Simulation summary

| Compound | Symmetry | System | Theory | Remark | Result | measured |
|---|---|---|---|---|---|---|
| LaSO(1 1 0) surface | Cmce | 8.0 Å thick film | BLYP+D3(BJ) | - | EA 1.24 eV | - |
| ordered In0.5Al0.5N | R3m | In_i^{0} center, 28-atom cell, chemical potentials of the pure elements | PET-OMat-S (machine-learned potential) | - | defect formation energy 6.44 eV | - |
| W2MoSi6 | C222 | neutral Si vacancy (next to 3 Mo, 5 Si and 2 W), 36-atom cell, from the pure elements | r2SCAN | - | defect formation energy 1.04 eV | - |
| R8 germanium | R-3 | - | PET-OMat-S (machine-learned potential) | - | volume 21.7 A^3/atom | Ge (Fd-3m): volume = 22.64 Å³/atom (298 K, diffraction) |
| alpha-quartz SiO2 | P3221 | (0001) surface, 9.1 Å film | PBEsol | - | surface energy γ 2.40 J m-2 | SiO2 (quartz, P3121): mean surface energy = 0.78 J/m² (powder) |
| ordered MoSe1.4Te0.6 | Cm | sheet, layer count 1 | PET-OMAD-S+D3(BJ) (machine-learned potential) | - | enthalpy of formation -0.37 eV per atom | - |
| Cu2WS4 | - | sheet | MS2 | - | ionization potential (IP) 5.82 eV | - |
| Ru2NiPt3Al6 | Cm | - | PET-OMat-S (machine-learned potential) | - | polycrystalline shear modulus in the Voigt-Reuss-Hill approximation 68.16 GPa; Young's modulus (Voigt–Reuss–Hill average) 182.1 GPa; highest phonon frequency at q = 0 for the cell used in the calculation 344.6 cm⁻¹; excess enthalpy over a mechanical mixture of Cmmm RuNi2Al3 and Cmmm RuPt2Al3 1.926 meV/atom; VRH Poisson's ratio 0.336; longitudinal sound velocity vl (polycrystalline) 5.227 km s⁻¹ | - |
| GeSe2 | Fdd2 | (100) surface, 12.7 Å film | PBEsol | - | EA 4.31 eV | - |
| Mg3CdHg5Zn3S12 | P31m | V_Hg^{0} center (site 2 of 3), 24-atom cell, chemical potentials of the pure elements | SevenNet-l3i5 (machine-learned potential) | - | defect formation energy 2.00 eV | - |
| MoSeTe | P-3m1 | sheet, 2 layers | r2SCAN | - | ionization potential (IP) 5.67 eV | - |
| laitakarite (Bi4Se3) | R-3m | - | PBEsol+D3 | - | calculated HOMO-LUMO energy gap ΔEHL 0.103 eV | - |
| ordered WGe0.75Si1.25 | Amm2 | Al_Ge center (site 2 of 3), sublattice concentration 1/6 | LDA | doubtful: it includes the strain energy of another functional's geometry | substitutional energy -0.55 eV | - |
| Hf2NiCu(0 1 0) surface | Amm2 | 9.7 Å thick film | PBEsol | - | surface energy γ 2.06 J m-2 | - |
| Ta2PdS6 | C2/m | - | rev-vdW-DF2 | - | mean density of states in a window of roughly ±0.2 eV centred on EF 0.136 states/eV per atom | - |
| beta-brass (CuZn) | Pm-3m | (1 1 0) slab, 12.5 Å thick film | PBE | - | surface energy γ 1.11 J m-2 | - |